PBEsol gives a neutral Si vacancy (site 5 of 5) in ordered Ge0.375Si0.625 in P3m1 (32-atom cell, Si-rich) a formation energy of 2.41 eV.
PBEsol predicts that Ni2AuSn in Cmcm has a formation energy of -0.16 eV per atom.
r2SCAN+rVV10 predicts that the HgP4 (010) surface in P2_1/c (7.8 Å film) has a surface energy of 0.88 J/m².
r²SCAN predicts that wurtzite AlAs has a volume of 22.9 Å³ per atom. In experiments on AlAs (F-43m), the volume is 22.67 Å³/atom (diffraction).
PBE predicts that a (100)-oriented film of TaW (about 8 Å thick, with V for the outermost Ta) has a work function of 3.66 eV.
rev-vdW-DF2 predicts that a sheet of 1T-HfSe2 in P-3m1 (2 layers) has an electron effective mass of 0.32 electron masses.
HSE06@PBE predicts that a two-dimensional (2D) nanosheet of 3R-MoSe2 (1 layer) has an electron affinity of 3.33 eV.
LDA gives Bi2Sb2S3Te2Se in Cm a formation energy of -0.23 eV per atom.